First-principles data

## rhombohedral InNi₂Ba₂ (R3̄m, #166), external pressure of 1 GPa
HSE06 results
computed band gap: 0.00 eV

## trigonal AlIn₂NAs₂ (P3m1, #156)
rSCAN results
computed band gap: 0.00 eV

## orthorhombic Ni₅Mo (Cmmm, #65)
r2SCAN+SOC results
computed band gap: 0.00 eV

## trigonal Hg₂Mg₂SSe₃ (P3m1, #156)
r²SCAN results
computed band gap: 0.56 eV

## orthorhombic PdK₂Cl₃Br (Amm2, #38)
HSE06 results
computed band gap: 2.91 eV

## rhombohedral Al₃WTa₂ (R3̄m, #166)
rMS-RPBEl results
computed band gap: 0.00 eV

## hexagonal Ga₅Ba (P6/mmm, #191)
LDA (VWN) results
computed band gap: 0.00 eV

## trigonal TlGeSbCl₆ (P312, #149)
HSE06 results
computed band gap: 3.42 eV

## Cd3Zn3S5Se (P3m1)
HSE06 results
computed band gap: 2.28 eV

## orthorhombic ZnHgCd₂Te₄ (Amm2, #38)
PBEsol0 results
computed band gap: 1.67 eV

## Ruddlesden–Popper CdCs₂Cl₄ (I4/mmm, #139)
PBEsol results
computed band gap: 3.14 eV
observed: CdCs2Cl4 (Ruddlesden-Popper n=1, I4/mmm): optical gap = 4.91 eV (nanostructure, 11 nm, diffuse reflectance UV-vis)

## HfZrV10 (C2/m), -0.8% biaxial strain in the (001) plane
r2SCAN+SOC results
computed band gap: 0.00 eV

## orthorhombic GaIn₃As₃Sb (Pmm2, #25), cell parameters taken from In₃GaP₃Sb
mTASK results
computed band gap: 0.61 eV

## trigonal RhNaS₂ (P3̄m1, #164), +2% axial strain in the [112̄0] direction
r2SCAN+D3(BJ)-ATM results
computed band gap: 1.17 eV

## InGaAs2 (Cm), +1.5% biaxial strain in the (001) plane, other dimensions held
HISS results
computed band gap: 0.91 eV
observed: Ga0.5In0.5As (alloy): band gap = 0.8 eV (polycrystal, 100 K, direct, n = 5e16 to 2.5e18 cm-3, photoconductivity)

## Nb2W5 (R-3m), +1% biaxial strain in the (0001) plane
HSE06 results
computed band gap: 0.00 eV

## triclinic AlGaMgSe₃Te (P1, #1)
DD-r2SCANH results
computed band gap: 3.27 eV

## Ti2WMoS2Se6 (Pmm2), +2% biaxial strain in the (010) plane
r²SCAN results
computed band gap: 0.00 eV

## rhombohedral CrBaF₆ (R3̄m, #166), biaxially strained by -0.5% in the (0001) plane
r²SCAN results
remark: doubtful: the run may have ended in a false, metastable or unconverged electronic or spin state
computed band gap: 0.00 eV

## tetragonal Pt₂CaBaN₂ (P4̄m2, #115)
HSE06 results
computed band gap: 0.00 eV

## orthorhombic GaCl (Cmcm, #63), -0.8% axial strain in the [001] direction
LDA (VWN) results
computed band gap: 0.16 eV

## monoclinic W₂SeSO₈ (Cm, #8)
HSE06 results
computed band gap: 0.88 eV

## tetragonal Ni₂TaSi₃ (P4̄m2, #115)
PBEsol results
computed band gap: 0.00 eV

## tetragonal NbTlNa₂O₄ (I4̄2m, #121)
PBEsol results
computed band gap: 3.38 eV

## monoclinic InNaK₂I₄ (P2/m, #10), +0.75% axial strain in the [010] direction
mBEEF results
computed band gap: 3.42 eV

## rhombohedral BiIn₂Au₂Sb (R3m, #160)
SCAN results
computed band gap: 0.00 eV

## Mg2CuAlSe4 (I-42m), -3% biaxial strain in the (100) plane
AM05 results
computed band gap: 1.49 eV

## tetragonal NbNaO₃ (P4mm, #99)
rSCAN results
computed band gap: 2.18 eV
observed: NbNaO3 (Pbcm): band gap = 3.4 eV (photoconductivity)

## rhombohedral TlLi₂AsI₆ (R3̄, #148), uniaxial strain ∥ [0001]: +2%, transverse dimensions constant
HSE06 results
computed band gap: 2.72 eV

## tetragonal ZnMgS₂ (I4̄2d, #122)
vdW-DF-cx results
computed band gap: 2.77 eV

## tetragonal CaRbCsH₄ (I4mm, #107), [100], [001] shear strain component = +4.5%
HSE06 results
computed band gap: 4.11 eV

## monoclinic AlZnNi₃Y (P2/m, #10)
HSE06 results
computed band gap: 0.00 eV